Computed values

When TiNbMoCu in F-43m is calculated with r2SCAN, the mean density of states in a window of roughly ±0.4 eV centred on EF is 0.846 states/eV per atom.
We ran HSE06 on a substitutional Ge impurity at the Al site (Ge_Al) in AlAgSe2O8 in C2/m, No. 12 (1 of 4 replaced) (remark: doubtful: it includes the strain energy of another functional's geometry) and found that its substitutional energy is 6.22 eV.
When the (001) surface of CdHg2SeO6 in P-1 (13.9 Å film) is calculated with HSE06, the surface energy σ is 0.23 J/m^2.
When the (010) surface of CaBiO3 in P21/c (12.0 Å film) is calculated with HISS, the electron affinity (EA) is 2.98 eV.
We ran PBEsol on a substitutional Se impurity at the O site (Se_O) (site 4 of 6) in zirconium tungstate in Pmn2_1, No. 31 (1 of 32 replaced) and found that its computed largest eigenvalue gap in the neighborhood of the Fermi level is 2.142 eV and its computed HOMO-LUMO gap is 2.142 eV. Experimentally, undoped ZrW2O8 (P213) has an optical gap of 4.0 eV (at an unstated temperature).
When SrCo2Al9 in P6/mmm is calculated with r2SCAN, the lattice parameter a is 7.851 angstrom and the lattice parameter c is 3.898 angstrom. When it is measured, a = 7.91, c = 3.96 Å (single crystal, X-ray diffraction).
When a neutral H interstitial defect (H_i) in Ta3Ba4LiO12 in Im-3m, No. 229 (40-atom host supercell, chemical potentials taken from the elemental phases) is calculated with AM05 (remark: doubtful: it includes the strain energy of another functional's geometry), the defect formation energy is 0.97 eV.
We ran PET-OMat-S (machine-learned potential) on AlInGaTe3 in C2/m and found that its cell volume per atom is 27.8 Å³/atom.
We ran LDA on SnCuMgS4 in Imma, No. 74 and found that its mean density of states in a window of roughly ±0.4 eV centred on EF is 0.660 states/eV per atom.
We ran PET-MAD-S 1.6+D3(BJ) (machine-learned potential) on a nanosheet of Ga2In2S3Se in Cm, No. 8 (number of layers: 1) and found that its E_form is -0.69 eV per atom.
We ran PET-OMat-S (machine-learned potential) on NiHf2Si3 in Fmmm, No. 69 and found that its E_form is -0.65 eV per atom.
When a neutral Sr vacancy in SrAg6As2 in P4/mmm (36-atom cell) is calculated with r2SCAN, the mean outward NN displacement Δr around the defect is -0.037 angstrom and the max. displacement of host atoms is 0.056 angstrom.
When a neutral In vacancy defect (v_In) (site 2 of 3) in Ga4In3Sb7 in P1, No. 1 (28-atom host supercell, chemical potentials taken from the elemental phases) is calculated with LAK (remark: doubtful: it includes the strain energy of another functional's geometry), the defect formation energy is 2.17 eV.
When AlInBSb3(010) surface in Imm2, No. 44 (8.3 Å thick) is calculated with v2-sregTM, the E_vac − EF is 4.39 eV.
We ran PBEsol on InSc3S6 in R3, No. 146 and found that its elastic tensor component C13 is 63.89 GPa, its elastic tensor component C33 is 123.8 GPa, its elastic tensor component C44 is 33.90 GPa and its ν_VRH is 0.338.
When Te2As2Se in R-3m is calculated with rVV10, the computed minimum vertical band gap is 0.230 eV.
We ran PBEsol on a substitutional S impurity at the C site (S_C) in rhombohedral nickel carbide (1 of 8 replaced) and found that its mean density of states in a window of roughly ±0.4 eV centred on EF is 0.619 states/eV per atom.
We ran PBEsol on the (10-11) surface of PtCu6 in R-3m (6.9 Å film) and found that its mean density of states in a window of roughly ±0.2 eV centred on EF is 0.323 states/eV per atom.
When a substitutional Hf impurity at the Ir site (Hf_Ir) in iridium pernitride in P2_1/c, No. 14 (1 of 16 replaced) is calculated with optB88-vdW (remark: doubtful: it includes the strain energy of another functional's geometry), the substitutional energy is -3.08 eV.
When a neutral O vacancy defect (v_O) (site 2 of 10) in hilgardite-1A (Ca2H2B5O10Cl) (periodic cell with 40 atoms) is calculated with HSE06, the computed largest eigenvalue gap in the neighborhood of the Fermi level is 5.202 eV and the computed HOMO-LUMO gap is 5.202 eV.
We ran HSE06 on BaSr2Ga2Al3 in P63/mmc and found that its mean density of states in a window of roughly ±0.4 eV centred on EF is 0.317 states/eV per atom.
When Lu4Te3S4 in C2/m, No. 12 is calculated with r2SCAN, the E_form is -1.88 eV per atom.
We ran vdW-DF on PtIrSi(110) surface in F-43m, No. 216 (8.0 Å thick) and found that its E_vac − EF is 5.03 eV.
We ran optPBE-vdW on a (110) slab of ZnCaBa (thickness ≈ 11 Å) and found that its E_vac − EF is 2.80 eV.
When Ca2Mg3Ga in R-3m is calculated with r2SCAN, the lattice parameter a is 6.009 angstrom and the lattice parameter c is 14.79 angstrom.
We ran SOGGA on GaY8Sb3Te4 in R-3m, No. 166 and found that its mean density of states in a window of roughly ±0.4 eV centred on EF is 0.327 states/eV per atom.
We ran LDA on InNiMg(100) surface in Pnma, No. 62 (17.0 Å thick) and found that its mean density of states in a window of roughly ±0.2 eV centred on EF is 0.551 states/eV per atom.
We ran BEEF-vdW on a neutral Al-on-Ga antisite (4-fold site) in Ba2AuGa3Al4 in P-4m2 (30-atom cell) and found that its mean density of states in a window of roughly ±0.4 eV centred on EF is 0.366 states/eV per atom.
When V2CS in R-3m, No. 166 is calculated with r2SCAN (remark: without LO-TO splitting), the maximum zone-center phonon frequency (no LO-TO splitting) is 684 cm⁻¹.
We ran PET-OMat-S (machine-learned potential) on a substitutional Cd impurity at the Ag site (Cd_Ag) in chalcopyrite silver aluminum telluride (1 of 8 replaced) and found that its substitutional energy is 0.11 eV.
When a neutral Cu vacancy defect (v_Cu) in CuRh5Ti4 in P4/mmm, No. 123 (periodic cell with 40 atoms) is calculated with HSEsol, the mean density of states in a window of roughly ±0.4 eV centred on EF is 0.575 states/eV per atom.
We ran optPBE-vdW on a neutral C vacancy (next to 3 Al and 3 Zr) in Al4HfZr2C6 in R-3m (52-atom cell) and found that its mean density of states in a window of roughly ±0.4 eV centred on EF is 0.163 states/eV per atom.